Simulation summary

Formula & Symmetry & Case & Method & Result & expt. \\
\hline
AgZnInSe$_{3}$ (silver zinc indium selenide) & I$\bar{4}$2d & temperature: 300 & r²SCAN+rVV10 & lattice thermal conductivity along [001] at room temperature obtained by solving the BTE with r2SCAN force constants 0.94 W/mK & - \\
Mg3 Se2 Te1 & C2/c & temperature: 300, grain: 20 & r²SCAN & lattice thermal conductivity along [001] at room temperature obtained by solving the BTE with r2SCAN force constants 1.90 W/mK & - \\
Zr$_{3}$SnO$_{8}$ (zirconium tin oxide) & P1 & temperature: 300, grain: 20 & r²SCAN & lattice thermal conductivity along [001] at room temperature obtained by solving the BTE with r2SCAN force constants 6.10 W/mK & - \\
Sr$_{2}$Ti$_{3}$O$_{8}$ (strontium titanium oxide) & Pmmn & temperature: 300 & r²SCAN & lattice thermal conductivity along [001] at room temperature obtained by solving the BTE with r2SCAN force constants 4.05 W/mK & - \\
Ge1 In1 Se1 & R$\bar{3}$m & - & r²SCAN+rVV10 & lattice thermal conductivity along [001] at room temperature obtained by solving the BTE with r2SCAN force constants 1.93 W/mK; phonon mean free path at 50% cumulative lattice thermal conductivity at room temperature (BTE, r2SCAN) 94.8 nm; proportion of heat-carrying phonon scattering due to four-phonon interactions in an r2SCAN BTE calculation at room temperature 12.9 % & - \\
alpha-Si$_{3}$N$_{4}$ & - & temperature: 300, grain: 1 & r²SCAN & lattice thermal conductivity along [001] at room temperature obtained by solving the BTE with r2SCAN force constants 183.31 W/mK & thermal conductivity = 59 W/(m K) (300 K) \\
MgZn3Se4 & I-42m & - & r²SCAN & lattice thermal conductivity along [001] at room temperature obtained by solving the BTE with r2SCAN force constants 12.84 W/mK & - \\
Zn2SiTe4 & I-4 & temperature: 300, grain: 20 & r²SCAN & lattice thermal conductivity along [001] at room temperature obtained by solving the BTE with r2SCAN force constants 4.16 W/mK & - \\